Calculated properties

Ba2CuWO6 (I4/mmm, #139) by DFT-r2SCAN → atomic volume 13 A^3/atom; vs experimental value: Ba2CuWO6 (I4/m): volume 13.37 Å³/atom (diffraction)
Sr2Pb3F10 (R-3m) by r²SCAN+rVV10 → atomic volume 17 A^3/atom
NaC2N3 (C2) by DFT-r2SCAN → atomic volume 11 A^3/atom; vs experimental value: NaC2N3 (P21/c): volume 12.49 Å³/atom (295 K, diffraction)
Na2CuAlP2 (P-4m2, #115) by r²SCAN+rVV10 → atomic volume 18 A^3/atom
Gd2CuP2 (P63/mmc, #194) by DFT-r2SCAN → atomic volume 20 A^3/atom
SrBiMnFeO6 (R3) by r²SCAN+U → atomic volume 12 A^3/atom
K3NaBe2F8 (P-3m1) by DFT-r2SCAN → atomic volume 14 A^3/atom
TmMg3 (C2/m, #12) by DFT-PBE → atomic volume 25 A^3/atom